DFT results

## cubic Cd1 K1 Nb1 O6 W1 (F4̄3m, #216)
PET-OMat-S (machine-learned potential) results
remark: without LO-TO splitting
maximum zone-center phonon frequency (no LO-TO splitting): 753 cm^-1

## tetragonal Al2 Ba1 (P4/nmm, #129)
DFT-PBE results
remark: without LO-TO splitting
maximum zone-center phonon frequency (no LO-TO splitting): 279 cm^-1

## cubic platinum dialuminide (PtAl₂) (Fm3̄m, #225), fixed PtIn₂ cell
DFT-PBEsol results
remark: without LO-TO splitting
maximum zone-center phonon frequency (no LO-TO splitting): 174 cm^-1

## CaMgAsI (Pmm2), +3% biaxial strain in the (001) plane, other dimensions held
PBE+D3(BJ) results
remark: without LO-TO splitting
maximum zone-center phonon frequency (no LO-TO splitting): 330 cm^-1

## RuFe3Si4 (R3), +0.5% biaxial strain in the (0001) plane
PET-OMat-S (machine-learned potential) results
remark: without LO-TO splitting
maximum zone-center phonon frequency (no LO-TO splitting): 457 cm^-1

## ScLuSi2O7 (C2)
SevenNet-0 (machine-learned potential) results
remark: without LO-TO splitting
maximum zone-center phonon frequency (no LO-TO splitting): 1070 cm^-1

## hexagonal boron monoarsenide (BAs) (P6₃/mmc, #194)
rev-vdW-DF2 results
remark: without LO-TO splitting
maximum zone-center phonon frequency (no LO-TO splitting): 812 cm^-1
experimental value: BAs (zinc blende, F-43m): highest zone-centre phonon = 698 cm⁻¹ (single crystal, 294 K, Raman spectroscopy)

## Ruddlesden-Popper dibarium stannate (I4/mmm, #139), biaxially strained by +3% in the (001) plane
DFT-PBEsol results
remark: without LO-TO splitting
maximum zone-center phonon frequency (no LO-TO splitting): 539 cm^-1

## hexagonal Cu1 Pd2 Sn1 (P6̄m2, #187)
PET-OMat-S (machine-learned potential) results
remark: without LO-TO splitting
maximum zone-center phonon frequency (no LO-TO splitting): 206 cm^-1

## PdCd3 (Pm-3m), -3% uniaxial strain along [001]
vdW-DF2 results
remark: without LO-TO splitting
maximum zone-center phonon frequency (no LO-TO splitting): 127 cm^-1

## orthorhombic Eu2 Mg1 O3 (Immm, #71)
MACE-MPA-0 (machine-learned potential) results
remark: without LO-TO splitting
maximum zone-center phonon frequency (no LO-TO splitting): 387 cm^-1

## NaLaAsI (P4/mmm)
PET-OMat-S (machine-learned potential) results
remark: without LO-TO splitting
maximum zone-center phonon frequency (no LO-TO splitting): 168 cm^-1

## orthorhombic Al1 Cu1 Ti2 (Pmmm, #47)
PET-OMat-S (machine-learned potential) results
remark: without LO-TO splitting
maximum zone-center phonon frequency (no LO-TO splitting): 338 cm^-1

## nickeline (nickel monoarsenide)
DFT-PBE results
remark: without LO-TO splitting
maximum zone-center phonon frequency (no LO-TO splitting): 275 cm^-1

## rock salt tin monophosphide, ε_[001] = +1.5%, uniaxial
PET-MAD-S 1.6 (machine-learned potential) results
remark: without LO-TO splitting
maximum zone-center phonon frequency (no LO-TO splitting): 94 cm^-1

## Nb3Co3Cu2Al4 (C222)
MACE-MPA-0 (machine-learned potential) results
remark: without LO-TO splitting
maximum zone-center phonon frequency (no LO-TO splitting): 349 cm^-1